Calculated properties

| Compound | Symmetry | System | Method | Remark | Result | lab value |
|---|---|---|---|---|---|---|
| NdNi2P2 | I4/mmm | (100) surface, 3.9 Å film | PBEsol | - | magnetic moment 0.72 μB per atom | - |
| LaZn4 | Cmcm | - | PBEsol | - | formation energy from the elements -0.32 eV per atom | formation enthalpy = -162 kJ/mol (powder, 298 K, solution calorimetry in liquid tin) |
| HfTiGe | I4/mmm | neutral Ge antisite on the Hf site, 30-atom cell, from the pure elements | PBEsol | - | formation energy E_f 2.85 eV | - |
| MgYAu2Zn2 | P-3m1 | (11-20) surface, 4.4 Å film | r²SCAN+D3(BJ) | - | work function φ 4.14 eV | - |
| Fe6GaAl | P4/mmm | Ni substituting for Fe (next to 4 Al and 8 Fe), 8.33% Ni | PBEsol | - | mean density of states in a window of roughly ±0.4 eV centred on E_F 0.725 states/eV per atom; DOS spin polarization near E_F -30.58 %; total magnetic moment per cell 25.42 μB; maximum site-projected spin moment 2.366 μB | - |
| GaAl5Sb6 | Pmm2 | neutral Sb vacancy (site 4 of 4), 48-atom cell, from the pure elements | MACE-MPA-0 (machine-learned potential) | doubtful | formation energy E_f 2.66 eV | - |
| ordered Rb0.5K2.5As (11-20) | P3m1 | 5.8 Å film | LDA | - | ionization potential (IP) 2.19 eV | - |
| Ti2Ru3Ni2Al3 | C2/m | - | MACE-MPA-0 (machine-learned potential) | - | average volume per atom 13.5 A^3/atom | - |
| W3Mo2S5Se5 | Cm | - | HISS | doubtful | electron effective mass 0.58 m₀ | - |
| Ti4CoZn3 | P4/mmm | - | SOGGA | doubtful: it includes the strain energy of another functional's geometry | formation energy from the elements -0.25 eV per atom | - |
| ordered In0.4Al0.6As0.4Sb0.6 | Cm | Se replacing As (next to 1 Al and 3 In), 1 in 6 | PBEsol | - | calculated energy of the lowest unoccupied state relative to the highest occupied state 0.000 eV | - |
| NbCo2Te3 | P21/m | sheet, 1 layer | HSEsol | - | magnetic moment 0.48 μB per atom | - |
| Ca2RuSi2 (010) | C2/m | 8.5 Å film | HSE06 | - | work function φ 3.28 eV | - |
| YRhZn3Cd | R3m | - | SOGGA | - | bulk modulus K 112 GPa | - |
| Ni8N | Fm-3m | (111) surface, 8.2 Å film | PBEsol | - | magnetic moment 0.30 μB per atom | - |
| ordered InP0.125As0.875 | Cm | Sn replacing In (site 5 of 8), 1 in 16 | HSE06 | - | calculated widest band gap in the vicinity of the Fermi level 0.257 eV; calculated energy of the lowest unoccupied state relative to the highest occupied state 0.000 eV | - |